First-principles data

Cu (space group Fm-3m) by vdW-DF3-opt2 => longitudinal velocity of sound 4.94 km s⁻¹, shear wave velocity 2.42 km s⁻¹, Debye temperature 350 K [measured: longitudinal speed of sound = 4.76 km/s (polycrystal, 295 K), transverse speed of sound = 2325 m/s (fcc), Debye temperature = 315 K (3-layer polytype, calorimetric, Debye curve matched to heat capacity at half of 3R)]